Crystal & Symmetry & System & Functional & Remark & Result & lab value \\
\hline
tetragonal TiMnAu$_6$ intermetallic & P4/mmm, No. 123 & - & r²SCAN & doubtful & lattice constant c 8.343 Å & - \\
rhombohedral manganese platinum telluride MnPtTe & R3m, No. 160 & ε_[1$\bar{1}$00] = -1.5%, uniaxial & r²SCAN & - & lattice constant c 10.99 Å; ρ 9.995 g/cm³; mean NN distance 2.715 Å; minimum first-shell distance around Pt 2.713 Å; maximum distance from Pt to its first-shell neighbors 2.749 Å & - \\
hexagonal La$_2$Pt$_8$NiPd intermetallic & P6/mmm, No. 191 & -1% biaxial strain parallel to (10$\bar{1}$0) & r²SCAN & - & lattice constant c 17.13 Å; ρ 15.42 g/cm³; mean NN distance 2.695 Å; minimum first-shell distance around Pd 2.687 Å; maximum distance from Pd to its first-shell neighbors 2.698 Å; ε$_⊥$ (normal to the (10$\bar{1}$0) plane) 1.002 % & - \\
monoclinic C$_4$H$_7$I$_2$NS$_2$ & Cc, No. 9 & ε_[010] = +1.6%, uniaxial & r²SCAN & doubtful: two programs disagree under PBEsol & lattice constant c 12.88 Å & C4H7I2NS2 (Cc): a = 16.121, b = 5.95, c = 13.105 Å (293 K, X-ray diffraction, on the paper's own axes) \\
tetragonal LaMnIn$_5$ intermetallic & P4/mmm, No. 123 & -1% biaxial strain parallel to (100) & GGA-PBEsol & - & lattice constant c 7.526 Å; ρ 7.812 g/cm³; mean NN distance 2.893 Å; minimum first-shell distance around Mn 2.734 Å; maximum distance from Mn to its first-shell neighbors 2.763 Å; ε$_⊥$ (normal to the (100) plane) 0.632 % & - \\
hexagonal VCo$_3$ intermetallic & P6$_3$/mmc, No. 194 & -3% biaxial strain parallel to (10$\bar{1}$0) & r²SCAN & - & lattice constant c 11.64 Å; ρ 9.380 g/cm³; mean NN distance 2.372 Å; minimum first-shell distance around V 2.374 Å; maximum distance from V to its first-shell neighbors 2.485 Å; ε$_⊥$ (normal to the (10$\bar{1}$0) plane) 2.036 % & unstrained VCo3 (P63/mmc): a = 5.032, c = 12.27 Å (diffraction) \\
RhAgF6 & R-3 & - & r²SCAN & doubtful & lattice constant c 14.51 Å & - \\
Mo3AgO8 & C2/m & - & GGA-PBEsol & doubtful & lattice constant c 11.56 Å & - \\